{"formula": "Ta4 W1", "sg": "#87", "case": "(310) facet", "xc": "DFT (PBEsol)", "electron work function [eV]": 4.8}
{"formula": "C1 Ga1 Hf2", "sg": "#194", "xc": "r2SCAN+rVV10", "bulk modulus K [GPa]": 154}
{"formula": "LN-type zinc tin trioxide", "xc": "r2SCAN meta-GGA", "formation enthalpy [eV/atom]": -1.7}
{"formula": "SrIn2O4 (strontium indium oxide)", "sg": "#14", "xc": "HSE06 hybrid DFT", "computed lowest direct bandgap [eV]": 2.72, "computed E_gap with SO coupling [eV]": 2.72, "lab value": "SrIn2O4 (orthorhombic, Pnma): band gap 3.8 eV (powder, UV-vis diffuse reflectance); SrIn2O4 (tunnel structure, Pnma): band gap 3.6 eV"}
{"formula": "MgZnTe2", "sg": "Pmn21", "xc": "r2SCAN+rVV10", "shear modulus μ [GPa]": 18, "Young modulus [GPa]": 47}
{"formula": "La1 O6 Sb1 Ti1", "sg": "#149", "xc": "HSE06 hybrid DFT", "total magnetic moment per atom [μB per atom]": 0.0}
{"formula": "Ge1 Ir3 Y4", "sg": "#25", "xc": "r2SCAN meta-GGA", "bulk modulus K [GPa]": 105}
{"formula": "Ag2 Cd1 Si1 Te4", "sg": "#121", "xc": "AMSET without the carriers' screening of phonons (r2SCAN's bands fitted to HSE06's, with spin-orbit coupling)", "ratio of POP to total scattering rate for holes in the pristine crystal at T = 600 K [%]": 94, "ratio of the maximum p-type power factor along the best axis to the worst-axis power factor at the same carrier concentration (AMSET, 600 K)": 1.1, "doping-optimised p-type AMSET power factor along the most favourable axis at 600 K [μW/(cm K²)]": 15.0, "AMSET electrical conductivity at 600 K for a hole concentration of 10¹⁹ cm⁻³ [S/cm]": 52, "hole mobility at p = 10¹⁹ cm⁻³ and 600 K (AMSET) [cm²/Vs]": 33}
{"formula": "C2 N1 Ti6", "sg": "#136", "xc": "r2SCAN meta-GGA", "total magnetic moment per atom [μB per atom]": 0.0}
{"formula": "Li1 S2 Sm1", "sg": "#166", "xc": "DD-r2SCANH", "remark": "4f levels left out", "computed band-gap energy [eV]": 3.2}
{"formula": "Li1 Mg3 Pb2", "sg": "#224", "xc": "phonons alone in PBEsol, at 300 K, with spin-orbit coupling", "intrinsic (phonon-limited) resistivity ρe-ph at T = 300 K with spin-orbit coupling (SOC) [μΩ-cm]": 49.06, "electronic mean free path ℓ at T = 300 K with spin–orbit interaction [nm]": 6.9}
{"formula": "K1 O5 Ta1 Ti1", "sg": "#62", "xc": "r2SCANh", "computed band-gap energy [eV]": 4.5}
{"formula": "Ca2 Cu3 O6 Sb1", "sg": "#167", "xc": "Kwant, on bands from HSE06 with spin-orbit coupling", "remark": "or more", "zero-bias tunneling resistance [log₁₀ of Ω cm²]": 5}
{"formula": "Pd5SnSe2", "sg": "I4/mmm", "xc": "r2SCAN meta-GGA", "computed band-gap energy [eV]": 0.0}
{"formula": "ordered Mg0.2Zn0.8Te", "sg": "#82", "xc": "HSE06 hybrid DFT", "computed lowest direct bandgap [eV]": 2.42, "computed E_gap with SO coupling [eV]": 2.11}
{"formula": "Ba(O2)2 (barium superoxide)", "sg": "#2", "xc": "PBE0", "remark": "the magnetic order is undecided", "total magnetic moment per atom [μB per atom]": 0.4}